Computed values

At the HSE level, orthorhombic plumbous bromide shows a calculated smallest valence-to-conduction band gap at the same k-point of 4.129 eV. Measurements on it find a band gap of 4.1 eV (8 K, two-photon excitation spectroscopy). At the GGA-PBEsol level, KAlTe₂ (P4₂/m, tetragonal) (-1.5% biaxial strain in the (001) plane) shows a hole eff. mass (directional harmonic avg.) of 0.827 m₀, a strain energy per atom of 1.342 meV/atom and a mean in-plane stress (negative in compression) of -0.222 GPa. At the GGA-PBEsol level, FePdSb (P4/nmm, tetragonal) shows a DOS within ~0.2 eV of EF of 0.776 states/eV per atom and a largest local magnetic moment (spin contribution) of 2.399 μ_B. At the r²SCAN level, Y₃Co (Cmcm, orthorhombic) shows a calculated VBM–CBM gap of 0.00 eV. As measured, Y3Co (Pnma) has a band gap of 0 eV (a metal, no gap). According to r²SCAN, Na2LiWO3H3 (R3) has a heat of formation of -1.35 eV atom⁻¹. At the GGA-PBEsol level, GaBN2 (P-4m2) (+1% uniaxial strain along [110]) (remark: doubtful: the result may have an error that comes from the set-up or the analysis) shows a hole eff. mass (directional harmonic avg.) of 0.570 m₀. At the r²SCAN level, GeSn₃TeSe₃ (Immm, orthorhombic) shows a heat of formation of -0.29 eV atom⁻¹. According to DFT-LDA, ScRh₄Ga₃ (R3̄m, rhombohedral) has a mean atomic volume of 13.7 Å³ per atom. According to r2SCAN+D3(BJ)-ATM, cubic perovskite potassium metaniobate (+1% uniaxial strain along [001]) has a calculated VBM–CBM gap of 1.93 eV. According to GGA-PBEsol, Ta₆GeSb (Pm3̄, cubic) has a mean atomic volume of 17.4 Å³ per atom. At the HSE level, Ta₂IrCo₃Ni₂ (Cmmm, orthorhombic) shows a DOS within ~0.2 eV of EF of 0.263 states/eV per atom, a spin polarisation near the Fermi level of 17.27 % and a largest local magnetic moment (spin contribution) of 1.313 μ_B. According to vdW-DF3-opt2, SrYF₅ (P4/mmm, tetragonal) (remark: doubtful) has a hole eff. mass (directional harmonic avg.) of 3.365 m₀.